DFT results

r2SCAN+U gives orthorhombic Ni₅GeO₁₀B₂ in Pnma, No. 62 a bulk modulus B of 193 GPa.

r2SCAN+D4 gives MoBr2Cl2 in Immm a G-modulus of 8 GPa and an E-modulus of 21 GPa.

DFT (r2SCAN) predicts that orthorhombic NbSi(010) surface in Cmcm, No. 63 has a work function Φ of 4.6 eV.

DFT (r2SCAN) gives hexagonal NiCo₅ in P6̄2m, No. 189 a bulk modulus B of 229 GPa.

r2SCAN+rVV10 predicts that rhombohedral SnBi₂Se₄(0001) surface in R3̄m, No. 166 has an E_vac − E_VBM of 5.8 eV.

DD-r2SCANH with spin-orbit coupling predicts that trigonal Zn₂SrP₂ in P3̄m1, No. 164 has a calculated band-gap energy of 1.6 eV. As measured, it has a band gap of 1.7 eV (powder, diffuse reflectance).

DFT (r2SCAN) predicts that tetragonal CuPtMg₄ in I422, No. 97 has a G-modulus of 31 GPa and an E-modulus of 81 GPa.

DFT (r2SCAN) gives the (10-11) surface of NbAg2 in P6/mmm a work function Φ of 4.3 eV.